PBEsol+SOC run on ZrMn₆Ge₆ (space group P6/mmm), ferromagnetic alignment finished: net magnetic moment μ = 0.89 μB per atom
PBEsol+SOC run on NpOSe (space group P4/nmm), +1.6% strain applied along the [100] axis finished: net magnetic moment μ = 0.89 μB per atom
PBEsol0 run on Cu2MnSiS3Se (space group Cm) finished: net magnetic moment μ = 0.62 μB per atom
MS-PBEl run on VRhPd₆ (space group P4/mmm) finished: net magnetic moment μ = 0.00 μB per atom
GGA-PBEsol run on CoCr₂Se₄ (space group C2/m), +3% (001) biaxial strain, out-of-plane dimension fixed finished: net magnetic moment μ = 1.00 μB per atom
PBEsol+SOC run on MnGeS₄ (space group C2/m) finished: net magnetic moment μ = 0.48 μB per atom
r²SCAN run on Hf₂CrMn₃ (space group R3̄m), -1.2% biaxial strain parallel to (101̄0) (remark: doubtful) finished: net magnetic moment μ = 0.52 μB per atom
r2SCAN+SOC run on PuIr₃B₂ (space group P6/mmm), +2.4% (0001) biaxial strain, out-of-plane dimension fixed finished: net magnetic moment μ = 0.85 μB per atom
r2SCAN+SOC run on VPtS2Se2 (space group Pm) finished: net magnetic moment μ = 0.19 μB per atom
HSE06 run on CrMn₂Br₆ (space group C2/m) finished: net magnetic moment μ = 1.56 μB per atom
LDA run on MnCoFe₂ (space group P4/mmm), +1.5% strain applied along the [001] axis finished: net magnetic moment μ = 1.62 μB per atom
r2SCAN+SOC run on Co2Si (space group Fm-3m) finished: net magnetic moment μ = 0.31 μB per atom
GGA-PBEsol run on InMnGaF₆ (space group P312) finished: net magnetic moment μ = 0.56 μB per atom
LDA run on BaCu₃O₄ (space group Cmmm), +0.75% strain applied along the [001] axis (remark: doubtful) finished: net magnetic moment μ = 0.00 μB per atom
MVS run on Mn4GaAl3 (space group Pmmm), spins alternating (100) planes finished: net magnetic moment μ = 0.00 μB per atom
GGA-PBEsol run on Cu₂CoI₄ (space group Fmm2), +0.75% biaxial strain parallel to (001) finished: net magnetic moment μ = 0.00 μB per atom
HSE06 run on ScNiO₃ (space group Pnma) finished: net magnetic moment μ = 0.20 μB per atom
HSE06 run on URhIn (space group P6̄2m), +1% biaxial strain parallel to (0001) finished: net magnetic moment μ = 0.79 μB per atom
GGA-PBEsol run on RhCo₂Ir₂Al₅ (space group P4/mmm) finished: net magnetic moment μ = 0.05 μB per atom
HSE03 run on Cr₂NiAg (space group P4/mmm), in the unit cell of Cr₂NiCu finished: net magnetic moment μ = 0.00 μB per atom
PBEsol+SOC run on ZrMnRh2 (space group P4/mmm) finished: net magnetic moment μ = 0.00 μB per atom
HLE16 run on Na₂PbMnP₂O₈ (space group P3̄m1) finished: net magnetic moment μ = 0.36 μB per atom
r2SCAN+SOC run on TaMnPd₆ (space group P4/mmm) finished: net magnetic moment μ = 0.58 μB per atom
r²SCAN run on Co₄NiAl₃ (space group P4mm) finished: net magnetic moment μ = 0.67 μB per atom
GGA-PBEsol run on ErAgPb (space group P6̄2m) finished: net magnetic moment μ = 0.85 μB per atom
r²SCAN run on ScFeMo₄ (space group C2/m) finished: net magnetic moment μ = 0.33 μB per atom
LDA run on CuCo₅ (space group C2/m) finished: net magnetic moment μ = 1.28 μB per atom
HISS run on CsCl-type iron monoaluminide, -2% strain applied along the [110] axis (remark: doubtful: the cells may be in different spin or electronic states, so their differences needn't come from the stated change) finished: net magnetic moment μ = 0.46 μB per atom
rVV10 run on vanadium tribromide (VBr₃) (space group C2/m), opposite spins on successive (001) layers finished: net magnetic moment μ = 0.00 μB per atom
GGA-PBEsol run on Mg₂CrTaN₄ (space group P2/m), +1.5% strain applied along the [100] axis finished: net magnetic moment μ = 0.00 μB per atom
r2SCAN+rVV10 run on quaternary Heusler CrFeCoGe (space group F4̄3m), +0.8% biaxial strain parallel to (001) finished: net magnetic moment μ = 0.75 μB per atom; vs experiment: unstrained CrFeCoGe (F-43m): saturation moment per atom 0.7625 μB (polycrystal, 1.8 K, VSM)
LAK run on NbVBr₆ (space group P3̄1m) finished: net magnetic moment μ = 0.25 μB per atom